Computed values

EV93 predicts that Al2GaSb3 in Cc, #9 has a calculated widest gap near the Fermi level of 1.226 eV and a calculated gap between filled and empty levels of 1.226 eV.
HSE06 hybrid DFT gives a neutral Ca vacancy defect (14-fold site) in Ca5HP3 in P63/mcm, #193 (36-atom supercell) a calculated widest gap near the Fermi level of 1.369 eV.
HSE06 hybrid DFT predicts that Ti substituting for Sc (site 2 of 2) in YSc2GaN4 in Pm (1 in 8) has a calculated widest gap near the Fermi level of 2.456 eV and a calculated gap between filled and empty levels of 0.000 eV.
GGA-PBEsol gives a neutral P vacancy defect (site 2 of 3) in Al2Ga2NP3 in P1, #1 (32-atom supercell) a calculated widest gap near the Fermi level of 0.557 eV and a calculated gap between filled and empty levels of 0.000 eV.
HSE06+D3(BJ) predicts that Sn substituting for Bi in BiTeO3I in P21/c (1 in 4) has a calculated widest gap near the Fermi level of 1.161 eV, a calculated gap between filled and empty levels of 1.043 eV, a net spin moment of the cell of 1 μB and a largest spin moment on one atom of 0.372 μB.
LDA (VWN) predicts that KO2Rh in R-3m, #166 has a calculated widest gap near the Fermi level of 1.275 eV and a calculated gap between filled and empty levels of 1.275 eV.
DFT-LDA gives Ga2SSe2 in I41md a calculated widest gap near the Fermi level of 1.616 eV and a calculated gap between filled and empty levels of 1.616 eV.
HISS predicts that O8Ta2Zn3 in C2/c, #15 has a calculated widest gap near the Fermi level of 6.418 eV and a calculated gap between filled and empty levels of 6.418 eV. In experiments on it, the band gap is 4.5 eV (powder, UV-Vis diffuse reflectance).
GW (G₀W₀@r²SCAN) predicts that As substituting for C (site 2 of 2) in C3N6Y2 in C2/m, #12 (on 1 of 9 sublattice sites) has a calculated widest gap near the Fermi level of 1.931 eV and a calculated gap between filled and empty levels of 1.931 eV.
GGA-PBEsol predicts that Y substituting for Sr in double perovskite AlNbO6Sr2 (on 1 of 8 sublattice sites) has a calculated widest gap near the Fermi level of 3.289 eV and a calculated gap between filled and empty levels of 0.000 eV.
DFT-LDA predicts that Fr2Te2Zn in C2/c, #15 has a calculated widest gap near the Fermi level of 1.449 eV and a calculated gap between filled and empty levels of 1.449 eV.
optB86b-vdW predicts that Ba3Cu2O5S2Sc2 in I4/mmm, #139 has a calculated widest gap near the Fermi level of 1.750 eV and a calculated gap between filled and empty levels of 1.750 eV. Measurements on Ba3Cu2O5S2Sc2 (I4/mmm) find a band gap of 3.24 eV (powder, diffuse reflectance).
r²SCAN+D3(BJ) gives a neutral S-on-Se antisite defect in S8Se2Sn5 in P-3m1, #164 (45-atom supercell) a calculated widest gap near the Fermi level of 1.124 eV and a calculated gap between filled and empty levels of 1.124 eV. Measurements on undoped SnS1.6Se0.4 (alloy, P-3m1) find an optical gap of 1.9 eV (300 K, piezoreflectance).
DSH predicts that H substituting for O in Ni2O4Si in Fd-3m, #227 (with 3.12% hydrogen) has a calculated widest gap near the Fermi level of 3.028 eV, a calculated gap between filled and empty levels of 3.028 eV, a net spin moment of the cell of 31 μB and a largest spin moment on one atom of 1.832 μB.
r²SCAN+SOC predicts that Pb substituting for Na (7-fold site) in Na2PdS2 in Cmc21, #36 (on 1 of 12 sublattice sites) has a calculated widest gap near the Fermi level of 0.983 eV and a calculated gap between filled and empty levels of 0.000 eV.
HSE06 hybrid DFT predicts that Ti substituting for Ta in FO2Ta in Imma, #74 (on 1 of 8 sublattice sites) has a calculated widest gap near the Fermi level of 3.000 eV, a calculated gap between filled and empty levels of 0.273 eV, a net spin moment of the cell of 1 μB and a largest spin moment on one atom of 0.259 μB. Measurements on undoped FO2Ta (Pm-3m) find an optical gap of 4.1 eV (powder, diffuse reflectance).
DD-RSH-CAM predicts that H substituting for O in stishovite (O2Si) in P42/mnm, #136 (with 6.25% hydrogen) has a calculated widest gap near the Fermi level of 5.448 eV, a calculated gap between filled and empty levels of 2.937 eV, a net spin moment of the cell of 1 μB and a largest spin moment on one atom of 0.216 μB. When undoped O2Si (P42/mnm) is measured, the optical gap is 8.75 eV (single crystal, 290 K, optical absorption threshold).
HSE06 hybrid DFT predicts that S substituting for I in BaH4I2O2 in C2/c, #15 (on 1 of 8 sublattice sites) has a calculated widest gap near the Fermi level of 2.648 eV, a calculated gap between filled and empty levels of 1.947 eV and a net spin moment of the cell of 1 μB.
HSE12 gives Br substituting for I in BaITe in C2/m, #12 (on 1 of 10 sublattice sites) a calculated widest gap near the Fermi level of 1.962 eV and a calculated gap between filled and empty levels of 1.962 eV.
HSE06 hybrid DFT predicts that Si substituting for Ga (site 1 of 2) in Al2Ga2InSb5 in Cm, #8 (on 1 of 6 sublattice sites) has a calculated widest gap near the Fermi level of 0.890 eV and a calculated gap between filled and empty levels of 0.000 eV.
DFT-LDA predicts that Cd3Se3TeZn in Pmm2, #25 has a calculated widest gap near the Fermi level of 0.232 eV and a calculated gap between filled and empty levels of 0.232 eV.
r2SCAN meta-GGA gives a neutral H interstitial defect in Al6As6GaSb in R3m, #160 (42-atom supercell) a calculated widest gap near the Fermi level of 0.703 eV and a calculated gap between filled and empty levels of 0.000 eV.
CAM-B3LYP predicts that Cu substituting for Mn (8-fold site) in La3Mn2O14Sb3 in R-3m, #166 (on 1 of 4 sublattice sites) (remark: doubtful) has a calculated widest gap near the Fermi level of 3.399 eV.
HSE06 hybrid DFT predicts that vanadium substituting for Se in Li4O5Se in C2/c, #15 (on 1 of 4 sublattice sites) has a calculated widest gap near the Fermi level of 2.640 eV, a calculated gap between filled and empty levels of 1.727 eV, a net spin moment of the cell of 1 μB and a largest spin moment on one atom of 0.566 μB.
r2SCAN meta-GGA predicts that a neutral H interstitial defect in O4SrTe in I41/a, #88 (24-atom supercell) (remark: doubtful) has a calculated widest gap near the Fermi level of 1.448 eV.
r²SCAN+rVV10 gives Ge2Si3 in I-4m2 a calculated widest gap near the Fermi level of 0.612 eV and a calculated gap between filled and empty levels of 0.612 eV.
PBE0 gives Hf substituting for Ti in F6TiZn in P-31c, #163 (on 1 of 6 sublattice sites) a calculated widest gap near the Fermi level of 7.544 eV and a calculated gap between filled and empty levels of 7.544 eV.
HSE06 hybrid DFT gives P substituting for As (next to 2 B) in As3BGaIn in Imm2, #44 (on 1 of 15 sublattice sites) a calculated widest gap near the Fermi level of 0.791 eV and a calculated gap between filled and empty levels of 0.791 eV.
r²SCAN+D3(BJ) gives I substituting for Se (site 1 of 4) in GaSb3Se6 in Cmc21, #36 (on 1 of 24 sublattice sites) a calculated widest gap near the Fermi level of 0.527 eV and a calculated gap between filled and empty levels of 0.000 eV.
HSE06+D3(BJ) gives Hg substituting for Al (next to 1 In and 3 Se) in AlGa2InSe4 in P3m1, #156 (on 1 of 6 sublattice sites) a calculated widest gap near the Fermi level of 1.217 eV and a calculated gap between filled and empty levels of 0.000 eV.
r²SCAN0 gives Ge substituting for Si in BaAg2SiSTe3 in Cm (1 in 4) a calculated widest gap near the Fermi level of 2.100 eV and a calculated gap between filled and empty levels of 2.100 eV.
HSE06 hybrid DFT predicts that GaIn5P2Sb4 in Pmm2, #25 has a calculated widest gap near the Fermi level of 0.280 eV and a calculated gap between filled and empty levels of 0.280 eV.